SnGe4STe4 (R3m) / rVV10 / volume 28.8 Å³/atom
epsilon-FeSi (P2_13), -1% biaxial strain in the (111) plane / PBE0 / computed bandgap 2.26 eV [experiment: unstrained FeSi (P213): band gap = 0.06 eV (electrical transport)]
rhombohedral lithium osmium iron nitride Li2OsFeN6 (R-3) / PBE / E_form 0.71 eV per atom
γ-N5P3, +2.4% biaxial strain in the (001) plane, other dimensions held / PBEsol / static k value 10.6 [experiment: N5P3 (amorphous): static permittivity = 4.4 (film, 298 K, plasma-deposited, independent of frequency)]
tetragonal lithium iron zinc arsenide LiFe2ZnAs2 (P4mm), -1% uniaxial strain along [001] / PBEsol / volume 13.8 Å³/atom
CaTlInN2 (Cm) / PBEsol / lattice parameter a 6.012 Å / lattice constant b 3.452 Å / lattice parameter c 7.983 Å / mass density 7.980 g/cc / mean nearest-neighbour distance 2.317 Å / β angle of the conventional unit cell 103.4 deg
orthorhombic CNbOW (Pmma) / PET-MAD-S 1.6 (machine-learned potential) (remark: without LO-TO splitting) / highest optical phonon frequency at Γ 841 cm-1
hexagonal Co3Ge2SiTi3 (P-6), +2.4% uniaxial strain along [1-100] / MACE-MPA-0 (machine-learned potential) / volume 13.7 Å³/atom
trigonal lanthanum bismuth scandium oxide LaBiSc2O6 (P3m1) / PBE / electron effective mass m* 0.62 m_e
trigonal sodium cobalt gallium oxide Na2CoGaO4 (P-3m1), at 15 GPa / PBE / lattice parameter a 2.894 Å / lattice parameter c 10.25 Å / mass density 5.329 g/cc / mean nearest-neighbour distance 2.036 Å / minimum first-shell distance around Co 1.926 Å / longest Co bond length in the first coordination shell 1.926 Å
Ti2S3Se (P3m1), +1.5% biaxial strain in the (0001) plane, other dimensions held / rev-vdW-DF2 / strain energy E_s 3.533 meV/atom / avg. in-plane stress (+ = tension) 2.221 GPa
trigonal GaIn3Se3Te (P3m1), +2.4% biaxial strain in the (0001) plane / PBE+D3(BJ) / volume 30.3 Å³/atom
trigonal barium potassium sulfide BaK2S2 (P-3m1) / GW (G0W0 from PBE) / computed minimum vertical band gap 4.324 eV
monoclinic As2In6PSb3 (Cm), +0.5% biaxial strain in the (100) plane / r2SCAN / volume 26.4 Å³/atom
trigonal C5Ge3Si4Sn4 (P3m1), at 3 GPa / LDA / N(E) within ~0.4 eV of E_F 0.162 states/eV per atom
triclinic Al3AsGa3P5 (P1), at 1.5 GPa / SevenNet-l3i5 (machine-learned potential) / volume 20.8 Å³/atom
TaNb3C4 (Imm2) / revPBE / N(E) within ~0.2 eV of E_F 0.854 states/eV per atom
hexagonal tantalum aluminum carbide Ta3Al3C5 (P6_3/mmc) / PET-OMat-S (machine-learned potential) (remark: without LO-TO splitting) / highest optical phonon frequency at Γ 864 cm-1
rhombohedral copper gallium sulfide CuGaS2 (R-3m), +3% biaxial strain in the (0001) plane / PBEsol / N(E) within ~0.2 eV of E_F 0.384 states/eV per atom / mean Fermi velocity ⟨v_F⟩ 4.355 10⁵ m/s / strain energy E_s 14.60 meV/atom / avg. in-plane stress (+ = tension) 5.105 GPa
orthorhombic GeO4Zr (Cmmm) / PBE / electron effective mass m* 0.35 m_e
γ-TiCu (P4/nmm) / PBE / lattice parameter a 3.127 Å / lattice parameter c 5.907 Å / mass density 6.404 g/cc / mean nearest-neighbour distance 2.606 Å [experiment: a = 3.13, c = 5.91 Å (γ, tetragonal, X-ray powder diffraction); TiCu (amorphous): density = 6.25 g/cm³]
tetragonal barium manganese vanadium oxide Ba2MnVO6 (P4/mmm) / r2SCAN (remark: doubtful: it includes the strain energy of another functional's geometry) / E_form -2.75 eV per atom
monoclinic tungsten molybdenum selenide WMo3Se8 (Pm) / r²SCAN+rVV10 (remark: doubtful: it includes the strain energy of another functional's geometry) / E_form -0.61 eV per atom
indium nitride InN, +1.5% uniaxial strain along [1-100], other dimensions held / GFN1-xTB (tight binding) / strain energy E_s 1.425 meV/atom / σ (uniaxial, tension positive) 1.724 GPa